First-principles data

Within r2SCAN, hexagonal Ir₃InB₄ (iridium indium boride) (space group #176) is found to have a magnetic moment per atom of 0.0 μB per atom.

NbPS (space group Immm) was studied in PBE, where its formation energy from the elements equals -0.9 eV per atom.

A (1 0 0) slab of orthorhombic LiRu₂Al₃ intermetallic (space group #65) was studied in r²SCAN+rVV10, where its E_surf equals 1.9 J/m^2.

A (11-22) slab of trigonal BaNiTeO₆ (space group #149) was studied in band alignment in G0W0 (on r²SCAN's bands), where its IP (G0W0) equals 7.23 eV and its G0W0 electron affinity of the most stable surface equals 4.35 eV.

Within PBE, ZrCu2Cd (space group Fm-3m) is found to have an atomic volume of 16 Å³/atom.

orthorhombic Na₁₃C₆H₆Cl₁₃ (space group #66) was studied in r2SCAN, where its atomic volume equals 17 Å³/atom.

Within PBE, a (0 0 1) slab of tetragonal CsCoSn₄ intermetallic (space group #140) (spin polarization neglected) is found to have an E_surf of 0.2 J/m^2.

The (001) surface of Al2TeSe (space group P21/m) was studied in HSE06, with the vacuum from r²SCAN+rVV10, where its HSE06 ionisation potential (IP) equals 5.43 eV and its HSE06 electron affinity equals 3.53 eV.

Experimentally, MgS (Fm-3m) has a cohesive energy of 185 kcal/mol (six-coordinate structure). Experimentally, MgS (cubic, Fm-3m) has a density of 2.68 g/cm³ (298 K). wurtzite MgS was studied in r2SCAN, where its ρ equals 2.06 g/cm3, its E_compound − E_competing phases equals 22 meV/atom and its cohesive energy equals 3.99 eV per atom.

tetragonal Pb₄OF₆ (space group #137) was studied in r2SCAN, where its atomic volume equals 19 Å³/atom.

Experiment gives PtPb (P63/mmc) a formation enthalpy of -69.39 kJ/mol, or -0.3596 eV/atom (high-temperature direct synthesis calorimetry). hexagonal PtPb intermetallic (space group #194) was studied in r²SCAN+rVV10, where its formation energy from the elements equals -0.3 eV per atom.

tetragonal Ir₅Ga₃B₂ (iridium gallium boride) (space group #127) was studied in r2SCAN, where its magnetic moment per atom equals 0.0 μB per atom.

Within r²SCAN hyperfine tensors in a cluster-correlation expansion, NV⁻ in diamond with back Si at (0, 0, +1)% strain, 0.53% ¹³C and 10% ²⁹Si is found to have a Ramsey decay time of 3.32 µs and a Hahn-echo T2 of 1.84 ms.

an impurity atom of barium in the Al₁₈Ga₁₈N₃₆ lattice was studied in VASP (PBE+U), where its defect level position above Ev equals 1.503 eV, its hole-capture barrier energy equals 0.550 eV, its temperature of the DLTS peak equals 774 K and its radiative electron-capture coefficient Cn equals 0.141 10⁻¹³ cm³/s.

Within r2SCAN, wurtzite-kesterite Cu₂ZnGeO₄ is found to have a formation energy from the elements of -1.2 eV per atom.

Within r²SCAN+rVV10, a (0 1 1) slab of cotunnite-type CaH₂ is found to have an E_surf of 0.8 J/m^2.

Within HSE06, cubic Rb₄PbU₃O₁₂ (rubidium lead uranium oxide) (space group #229) is found to have a calculated band gap of 3.5 eV.

Within r2SCAN, rhombohedral KLaS₂ (potassium lanthanum sulfide) (space group #166) is found to have a ρ of 3.45 g/cm3, an E_compound − E_competing phases of -127 meV/atom and a cohesive energy of 4.87 eV per atom.

Within r2SCAN, tetragonal AcRuGe (actinium ruthenium germanide) (space group #129) is found to have an atomic volume of 24 Å³/atom.

ZnSe:Li ([Li] = 10^18 cm⁻³, growth temperature 1000 °C, anion share 1) was studied in HSE (33% exact exchange) defect energies with mass action (remark: in holes, at the solubility limit), where its log10 of the maximum achievable doping in cm⁻³ equals 18.57.

Within r2SCAN, rhombohedral EuSiF₆ (space group #166) is found to have an atomic volume of 12 Å³/atom.

Within HSE (32% exact exchange), the Sn defect in Al₃₈Ga₆In₄N₄₈ (−1% strain) is found to have an energy relative to the unstrained binaries of 66 meV per cation.

PbFCl-type SrBrF was studied in r2SCAN, where its ρ equals 4.70 g/cm3 and its cohesive energy equals 4.72 eV per atom.

Within VASP (PBE), P in Si(001) under +2% strain exposed to Cl at Δμ_Cl = −0.57 eV is found to have a γ_surf of 0.911 J/m^2, a clearing potential Δμ_clear of -0.892 eV and a distance to the nearest phase boundary of 0.31 eV.